First-principles data

Mo₂S₃Te, 2D slab | WC | effective mass of electrons 0.62 mₑ
La₂Te₂S (space group R3̄m), biaxially strained by +3% in the (0001) plane | rev-vdW-DF2 | effective mass of electrons 0.68 mₑ
GeSnC (space group P3̄m1) | r2SCAN+rVV10 | electronic density of states near the Fermi level (within about 0.2 eV) 0.113 states/eV per atom
Mn₇Pd₉ (space group I4/mmm) | HISS | calculated electronic band gap 0.00 eV
Ca₂LaBiO₆ (space group R3̄) | TM | ΔHf -2.48 eV atom⁻¹
Ag₂N₂C₂SO (space group Pm) | HSE06+D3(BJ) (remark: doubtful: it includes the strain energy of another functional's geometry) | ΔHf 0.05 eV atom⁻¹
Ga₃Al₅N₇Sb (space group P3m1) | PET-OMat-S (machine-learned potential) | lowest zone-center optical phonon frequency (negative if imaginary) 28.38 cm⁻¹
NaScBi2O6 (space group R3) | WC | harmonic mean of the directional hole effective masses 1.376 mₑ
B4P2AsSb (space group P3m1) | RPA@r2SCAN | ΔHf -0.11 eV atom⁻¹
Ti₄NiAg (space group P4/mmm) | PET-OMat-S (machine-learned potential) (remark: without LO-TO splitting) | highest-frequency Γ mode without LO–TO splitting 305 cm⁻¹
ZnV2O4 (space group I41/amd), +1% biaxial strain in the (100) plane | DFT (r2SCAN) | electronic density of states near the Fermi level (within about 0.4 eV) 0.460 states/eV per atom | maximum site-projected spin moment 1.745 μB [experiment: unstrained ZnV2O4 (I41/amd): ordered moment 0.65 μB (for V, 1.8 K, neutron powder diffraction)]
TaWIrNi₅ (space group Amm2) | DFT (r2SCAN) | elastic Debye temperature θD 392.7 K
SnSe, sheet, +1.5% biaxial strain in its plane | DFT (r2SCAN) (remark: doubtful: it relaxed to a cell whose proportions differ from the given one's by over 8%; without LO-TO splitting) | highest-frequency Γ mode without LO–TO splitting 209 cm⁻¹
Pt₉AuSn₂ (space group P4/mmm) | DFT (r2SCAN) | cell length a 4.002 Å | unit-cell parameter c 12.09 Å | ρ_calc 18.78 g/cc | avg. NN distance rNN 2.804 Å | minimum first-shell distance around Sn 2.786 Å | longest Sn bond length in the first coordination shell 2.886 Å
VCr (space group Imma) | DFT-PBEsol | S-wave velocity of the polycrystalline material 3.331 km/s | elastic Debye temperature θD 487.9 K
Sc₄CoPd₂Zn (space group R3̄m) | DFT-PBEsol | V/N 16.9 Å^3/atom